Simulation summary

DD-RSH-CAM gives PbLi$_2$GeSe$_4$ [No. 121] a calculated width of the largest electronic gap close to E$_F$ of 2.381 eV and a calculated occupied-unoccupied gap of 2.381 eV.
PBEsol predicts that substitutional Si on the As site (Si$_{\mathrm{As}}$) (site 2 of 2) in Ba$_2$GeAs$_2$ [No. 14] (site fraction 1/16) (remark: doubtful: the moment doesn't fit the electron count, so bands are partly filled on this k-mesh) has a calculated width of the largest electronic gap close to E$_F$ of 0.314 eV and a calculated occupied-unoccupied gap of 0.000 eV.
DD-r2SCANH predicts that LaMgNO [No. 29] has a calculated width of the largest electronic gap close to E$_F$ of 3.065 eV and a calculated occupied-unoccupied gap of 3.065 eV.
TM gives substitutional Ge on the O site (Ge$_{\mathrm{O}}$) (2-fold site) in CuSiO$_3$ [No. 51] (site fraction 1/24) (remark: not the ground state; doubtful: the moment doesn't fit the electron count, so bands are partly filled on this k-mesh) a calculated width of the largest electronic gap close to E$_F$ of 0.231 eV and a calculated occupied-unoccupied gap of 0.000 eV. As measured, undoped CuSiO3 (dehydrated dioptase, R-3) has a band gap of 3.52 eV (powder, 300 K, UV-VIS reflectance).
r2SCAN gives substitutional Mg on the Na site (Mg$_{\mathrm{Na}}$) (next to 3 F and 3 O) in Na$_2$BSO$_4$F$_3$ [No. 2] (site fraction 1/8) a calculated width of the largest electronic gap close to E$_F$ of 6.426 eV and a calculated occupied-unoccupied gap of 0.000 eV.
LDA gives Br substituting for F in LaSF [P4/nmm] (25% Br) a calculated width of the largest electronic gap close to E$_F$ of 1.001 eV and a calculated occupied-unoccupied gap of 1.001 eV. In the lab, undoped LaSF (tetragonal, PbFCl type, P4/nmm) shows an optical gap of 3.0 eV (diffuse reflectance).
PBEsol predicts that MgCaLi$_2$Cl$_6$ [No. 146] has a calculated width of the largest electronic gap close to E$_F$ of 5.619 eV and a calculated occupied-unoccupied gap of 5.619 eV.
PBE0-1/3 gives a neutral Os interstitial in NbOsSb [F-43m] (24-atom cell) (remark: doubtful: the moment doesn't fit the electron count, so bands are partly filled on this k-mesh) a calculated width of the largest electronic gap close to E$_F$ of 1.173 eV, a calculated occupied-unoccupied gap of 0.000 eV, a net spin magnetic moment per cell of 1.25 μB and a highest spin magnetic moment among all atomic sites of 0.161 μB.